{"formula": "NiRhAl2", "sg": "Fm-3m, No. 225", "xc": "GAM", "stiffness matrix element C44 [GPa]": 125.7, "Poisson's ratio (Hill)": 0.325}
{"formula": "HfAgZn2", "sg": "Fm-3m, No. 225", "case": "same cell size and shape as LaAgZn2", "xc": "PBEsol", "stiffness matrix element C44 [GPa]": 20.71, "Poisson's ratio (Hill)": 0.325, "longitudinal acoustic velocity (polycrystalline average) [km/s]": 2.397, "shear sound speed (polycrystalline) [km/s]": 1.221, "elastic Debye temperature θD [K]": 150.3}
{"formula": "4H-germanium", "expt.": "Ge (Fd-3m): Poisson's ratio = 0.28, Knoop hardness = 7.65 GPa, longitudinal speed of sound = 5400 m/s, or 5.4 km/s, transverse speed of sound = 3.26 km/s, Debye temperature = 375 K (0 K, from elastic constants)", "xc": "PBEsol", "stiffness matrix element C44 [GPa]": 39.09, "Poisson's ratio (Hill)": 0.218, "Vickers hardness HV from an empirical formula [GPa]": 6.868, "longitudinal acoustic velocity (polycrystalline average) [km/s]": 4.882, "shear sound speed (polycrystalline) [km/s]": 2.931, "elastic Debye temperature θD [K]": 340.5}
{"formula": "MgY2Te4", "sg": "R-3m", "xc": "PET-MAD-S 1.6+D3(BJ) (machine-learned potential)", "stiffness matrix element C44 [GPa]": 11.43, "Poisson's ratio (Hill)": 0.245}
{"formula": "ordered Sr0.25Ca0.75Cu", "sg": "P3m1, No. 156", "xc": "PET-OMAD-S (machine-learned potential)", "stiffness matrix element C44 [GPa]": 8.51, "Poisson's ratio (Hill)": 0.300, "longitudinal acoustic velocity (polycrystalline average) [km/s]": 3.589, "shear sound speed (polycrystalline) [km/s]": 1.920, "elastic Debye temperature θD [K]": 213.5}
{"formula": "FeCo7", "sg": "P-6m2, No. 187", "xc": "MEAM (force field)", "stiffness matrix element C44 [GPa]": 62.96, "Poisson's ratio (Hill)": 0.331, "longitudinal acoustic velocity (polycrystalline average) [km/s]": 5.958, "shear sound speed (polycrystalline) [km/s]": 2.992, "elastic Debye temperature θD [K]": 446.8}
{"formula": "In2Al4P3As3", "sg": "P3m1, No. 156", "xc": "PET-OMAD-S (machine-learned potential)", "stiffness matrix element C44 [GPa]": 28.80, "Poisson's ratio (Hill)": 0.292, "Vickers hardness HV from an empirical formula [GPa]": 5.036, "longitudinal acoustic velocity (polycrystalline average) [km/s]": 5.395, "shear sound speed (polycrystalline) [km/s]": 2.926, "elastic Debye temperature θD [K]": 340.4}
{"formula": "Ni3HgAl2", "sg": "P4/mmm, No. 123", "xc": "PET-OMat-S (machine-learned potential)", "stiffness matrix element C44 [GPa]": 70.06, "Poisson's ratio (Hill)": 0.332, "longitudinal acoustic velocity (polycrystalline average) [km/s]": 4.812, "shear sound speed (polycrystalline) [km/s]": 2.413, "elastic Debye temperature θD [K]": 340.5}
{"formula": "Y2Au4In3", "sg": "P-3m1, No. 164", "xc": "PET-OMat-S (machine-learned potential)", "stiffness matrix element C44 [GPa]": 13.59, "Poisson's ratio (Hill)": 0.391, "longitudinal acoustic velocity (polycrystalline average) [km/s]": 2.982, "shear sound speed (polycrystalline) [km/s]": 1.261, "elastic Debye temperature θD [K]": 151.1}
{"formula": "SrPd2Si2", "sg": "P4/nmm, No. 129", "xc": "PET-MAD-S 1.6 (machine-learned potential)", "stiffness matrix element C44 [GPa]": 47.73, "Poisson's ratio (Hill)": 0.330, "longitudinal acoustic velocity (polycrystalline average) [km/s]": 4.825, "shear sound speed (polycrystalline) [km/s]": 2.428, "elastic Debye temperature θD [K]": 306.2}
{"formula": "MoCu3S4", "sg": "P-43m", "xc": "PBEsol", "stiffness matrix element C44 [GPa]": 18.47, "maximum local spin moment [μB]": 0.243, "Poisson's ratio (Hill)": 0.303, "longitudinal acoustic velocity (polycrystalline average) [km/s]": 3.759, "shear sound speed (polycrystalline) [km/s]": 1.997, "elastic Debye temperature θD [K]": 247.7}
{"formula": "NaBeAs", "sg": "P4/nmm, No. 129", "xc": "SevenNet-0 (machine-learned potential)", "stiffness matrix element C44 [GPa]": 24.40, "Poisson's ratio (Hill)": 0.288, "longitudinal acoustic velocity (polycrystalline average) [km/s]": 5.141, "shear sound speed (polycrystalline) [km/s]": 2.807, "elastic Debye temperature θD [K]": 357.4}
{"formula": "Sc4InGaN2", "sg": "P-6m2", "xc": "MACE-MPA-0 (machine-learned potential)", "stiffness matrix element C44 [GPa]": 53.35, "Poisson's ratio (Hill)": 0.234, "longitudinal acoustic velocity (polycrystalline average) [km/s]": 6.008, "shear sound speed (polycrystalline) [km/s]": 3.539, "elastic Debye temperature θD [K]": 457.4}
{"formula": "Pd5PbGe", "sg": "P4/mmm, No. 123", "xc": "MACE-MPA-0 (machine-learned potential)", "stiffness matrix element C44 [GPa]": 44.40, "Poisson's ratio (Hill)": 0.351, "longitudinal acoustic velocity (polycrystalline average) [km/s]": 4.011, "shear sound speed (polycrystalline) [km/s]": 1.923, "elastic Debye temperature θD [K]": 249.9}
{"formula": "CoNiAl", "sg": "P3m1, No. 156", "xc": "PET-OMat-S (machine-learned potential)", "stiffness matrix element C44 [GPa]": 72.80, "Poisson's ratio (Hill)": 0.302, "longitudinal acoustic velocity (polycrystalline average) [km/s]": 5.983, "shear sound speed (polycrystalline) [km/s]": 3.185, "elastic Debye temperature θD [K]": 461.1}
{"formula": "Mg3Zn4STe6", "sg": "R3m", "xc": "MACE-MPA-0 (machine-learned potential)", "stiffness matrix element C44 [GPa]": 14.37, "Poisson's ratio (Hill)": 0.322, "longitudinal acoustic velocity (polycrystalline average) [km/s]": 3.888, "shear sound speed (polycrystalline) [km/s]": 1.991, "elastic Debye temperature θD [K]": 213.0}
{"formula": "PdAu2In4", "sg": "R-3m, No. 166", "xc": "SevenNet-l3i5 (machine-learned potential)", "stiffness matrix element C44 [GPa]": 14.30, "Poisson's ratio (Hill)": 0.423, "longitudinal acoustic velocity (polycrystalline average) [km/s]": 2.914, "shear sound speed (polycrystalline) [km/s]": 1.063, "elastic Debye temperature θD [K]": 125.8}
{"formula": "TiAg3", "sg": "I4/mmm", "xc": "CHGNet 0.3.0 (machine-learned potential)", "stiffness matrix element C44 [GPa]": 46.81, "Poisson's ratio (Hill)": 0.369, "longitudinal acoustic velocity (polycrystalline average) [km/s]": 4.319, "shear sound speed (polycrystalline) [km/s]": 1.970, "elastic Debye temperature θD [K]": 253.7}
{"formula": "NbFeIr2", "sg": "P4/mmm, No. 123", "xc": "HSE06", "remark": "doubtful", "stiffness matrix element C44 [GPa]": 149.9, "Poisson's ratio (Hill)": 0.296, "longitudinal acoustic velocity (polycrystalline average) [km/s]": 5.335, "shear sound speed (polycrystalline) [km/s]": 2.871, "elastic Debye temperature θD [K]": 390.8}
{"formula": "LaLuP2", "sg": "P4/mmm, No. 123", "xc": "PET-OMat-S (machine-learned potential)", "stiffness matrix element C44 [GPa]": 37.53, "Poisson's ratio (Hill)": 0.236, "longitudinal acoustic velocity (polycrystalline average) [km/s]": 4.739, "shear sound speed (polycrystalline) [km/s]": 2.785, "elastic Debye temperature θD [K]": 316.1}
{"formula": "BaAu3Cu2", "sg": "P6/mmm", "case": "on the lattice of BaPt3Cu2", "xc": "MACE-MPA-0 (machine-learned potential)", "stiffness matrix element C44 [GPa]": 45.27, "Poisson's ratio (Hill)": 0.350, "longitudinal acoustic velocity (polycrystalline average) [km/s]": 3.770, "shear sound speed (polycrystalline) [km/s]": 1.811, "elastic Debye temperature θD [K]": 229.0}
{"formula": "Ta7Mo", "sg": "I4/mmm, No. 139", "xc": "EAM (force field)", "stiffness matrix element C44 [GPa]": 88.08, "Poisson's ratio (Hill)": 0.338, "longitudinal acoustic velocity (polycrystalline average) [km/s]": 4.282, "shear sound speed (polycrystalline) [km/s]": 2.117, "elastic Debye temperature θD [K]": 271.8}
{"formula": "Sc2Mn3Fe", "sg": "P63/mmc, No. 194", "xc": "SevenNet-l3i5 (machine-learned potential)", "stiffness matrix element C44 [GPa]": 11.37, "Poisson's ratio (Hill)": 0.423, "longitudinal acoustic velocity (polycrystalline average) [km/s]": 5.354, "shear sound speed (polycrystalline) [km/s]": 1.954, "elastic Debye temperature θD [K]": 273.6}
{"formula": "USi3", "sg": "Pm-3m", "xc": "r2SCAN", "stiffness matrix element C44 [GPa]": 114.6, "Poisson's ratio (Hill)": 0.202, "longitudinal acoustic velocity (polycrystalline average) [km/s]": 5.694, "shear sound speed (polycrystalline) [km/s]": 3.479, "elastic Debye temperature θD [K]": 453.1}